DFT results

* HfAlO3F (Pc): r²SCAN compression modulus 155 GPa
* CaNaOF (P4/mmm): r²SCAN compression modulus 86 GPa
* SiBCP (Pmn21): r2SCAN+rVV10 compression modulus 196 GPa
* IrRuSb2Te2 (P2_1/c): r²SCAN compression modulus 120 GPa
* thoreaulite (Ta2SnO6): r2SCAN+rVV10 compression modulus 127 GPa
* rubidium lead oxide (Rb7Pb4O12) (P-1): r²SCAN compression modulus 33 GPa
* LiZr3Cd3TlB4 (P3m1): r²SCAN compression modulus 87 GPa
* nickel beryllium silicide (Ni2BeSi2) (P-3m1): r²SCAN compression modulus 187 GPa
* vanadium sulfide (V11S21) (R-3): r²SCAN compression modulus 37 GPa
* ScAu3 intermetallic (I4/mmm): r²SCAN compression modulus 136 GPa
* Sn3Pb7Au3Pt7Hf4Sc3Th3 (R3m): r2SCAN+rVV10 compression modulus 120 GPa
* GaTlLiKF6 (F-43m): r²SCAN compression modulus 54 GPa
* WAl3 (C2/m): r²SCAN compression modulus 156 GPa
* foordite (tin niobate): r2SCAN+rVV10 compression modulus 114 GPa
* iron distannide (I4/mcm): r²SCAN compression modulus 81 GPa
* TiFeCo2 intermetallic (P4/mmm): r²SCAN compression modulus 176 GPa
* nickel monosilicide (Cmcm): r²SCAN compression modulus 185 GPa; vs measured: NiSi (Pnma): bulk modulus = 165 GPa (powder, 300 K, synchrotron X-ray diffraction in a diamond anvil cell)
* Zr3Tl2C2 (P63/mmc): GGA-PBEsol compression modulus 120 GPa
* D019 PtCo3: r²SCAN compression modulus 229 GPa
* nickel indium antimonide (Ni3In2Sb) (P3m1): LDA compression modulus 134 GPa
* Sc2SiSb (Cmcm): GGA-PBEsol compression modulus 83 GPa
* Ni4AgBi5 intermetallic (Cmcm): r2SCAN+rVV10 compression modulus 97 GPa
* AlCo16Nb16Ge12Si3 (I-43m): r²SCAN compression modulus 195 GPa
* Ba3ZnO (Cmcm): r²SCAN compression modulus 26 GPa
* zinc hexafluorostannate (R-3): r2SCAN+rVV10 compression modulus 37 GPa
* RbYHf2O6 (P-31m): r2SCAN+rVV10 compression modulus 53 GPa
* Mg2Cr3N5 (R-3m): r²SCAN compression modulus 226 GPa
* silver ruthenium oxide (Ag8Ru8O27) (P-4m2): r²SCAN compression modulus 145 GPa
* Ti8C7 (Fm-3m): r²SCAN compression modulus 238 GPa
* IrHfLaSrO6 (Pc): r²SCAN compression modulus 188 GPa
* ReAg8Sb7Te16 (R-3m): LDA compression modulus 66 GPa
* Al2Os2Fe2WTi (I-42d): r²SCAN compression modulus 258 GPa